{"formula": "C11H7AuIN", "sg": "P-1, No. 2", "case": "under 8 GPa", "xc": "r2SCAN+D3(BJ)", "a-axis length [Å]": 4.112, "lattice parameter b [Å]": 9.044, "unit cell dimension c [Å]": 11.41, "ρ [g/cc]": 3.913, "average nearest-neighbor distance ⟨d_NN⟩ [Å]": 1.239, "shortest H nearest-neighbour distance [Å]": 1.072, "experimental value": "C11H7AuIN (P-1): a = 4.74, b = 9.804, c = 12.383 Å (single crystal, 296 K, single-crystal X-ray diffraction, on the paper's own axes)"}
{"formula": "GaIn2P2As", "sg": "Immm, No. 71", "case": "under 10 GPa", "xc": "r²SCAN", "a-axis length [Å]": 3.671, "lattice parameter b [Å]": 5.258, "unit cell dimension c [Å]": 11.36, "ρ [g/cc]": 6.606, "average nearest-neighbor distance ⟨d_NN⟩ [Å]": 2.583}